At the PBE level, 2H-LiNbS2 (pressurized to 8 GPa) shows a static relative permittivity of 14.4.
According to MACE-MPA-0 (machine-learned potential), ScAuAl (F-43m) has a lowest zone-centre optic mode frequency (negative when imaginary) of 158.9 1/cm.
At the PBE level, Hg2SeTe (P4/mmm) shows an average volume per atom of 27.1 Å³/atom.
In experiments on CdP2 (Pna21), the volume is 23.07 Å³/atom (diffraction). According to r²SCAN, CdP2 (cadmium diphosphide) (I4122) has an average volume per atom of 22.4 Å³/atom.
According to PBE, TiVO4 (C2/c) has an electronic DOS in a window of about ±0.4 eV centered on the Fermi energy of 0.358 states/eV per atom, a spin polarisation in the vicinity of the Fermi level of 86.84 %, a maximum local spin moment of 0.898 Bohr magnetons and an E − E(Pmn21 ordering) of 2.726 meV/atom.
According to PBEsol, a two-dimensional crystal of WMoSe4 (uniaxial strain of +1.5% parallel to the shortest primitive vector) has a lateral strain ε_lat (in-plane) of -0.290 %.
At the PBE level, a two-dimensional crystal of InTe (indium monotelluride) (remark: without LO-TO splitting) shows a highest-frequency Γ mode without LO–TO splitting of 192 1/cm.
When GaP (F-43m) is measured, the smallest direct gap is 2.78 eV (zincblende, 300 K, at zone centre). According to PBEsol, zinc-blende GaP (F-43m) has a computed smallest direct gap of 1.507 eV.
At the PBE level, InCuO (Cmme) (remark: doubtful) shows an electronic DOS in a window of about ±0.2 eV centered on the Fermi energy of 0.072 states/eV per atom.
Experimentally, unstrained AlAs (F-43m) has a smallest direct gap of 3.13 eV. According to RPBE, wurtzite AlAs (P63mc) (-3.6% uniaxial strain along [11-20]) has a computed smallest direct gap of 1.618 eV.
According to PET-MAD-S 1.6 (machine-learned potential), Zn2SnSe2Te (P3m1) (pressurized to 1.5 GPa) has an average volume per atom of 26.4 Å³/atom.
At the MACE-MPA-0 (machine-learned potential) level, Ta2W2Mo (Fmm2) (-1.6% uniaxial strain parallel to [001]) shows an average volume per atom of 16.7 Å³/atom.
At the MACE-MPA-0 (machine-learned potential) level, Zn2InAl3O8 (R-3m) shows a c44 of 71.91 GPa, a polycrystalline Poisson's ratio ν (Hill average) of 0.291, an aggregate compressional wave velocity V_P of 7.469 km s⁻¹, a S-wave velocity of the polycrystalline material of 4.052 km s⁻¹ and an elastic Debye temperature θ_D of 611.7 K.
As measured, ZrRe2 (P63/mmc) has a band gap of 0 eV (C14, a metal, no gap). According to r²SCAN, MgZn2-type ZrRe2 has a computed band gap of 0.00 eV.
According to PBE, CoPdNi (P3m1) (biaxial ε_∥ = -2%, (11-20) plane) has a (11-20) out-of-plane strain of 1.790 %.
At the PBEsol+U level, PbZrO3 (lead zirconate) (I4/m) shows an electron band mass of 0.41 m_0.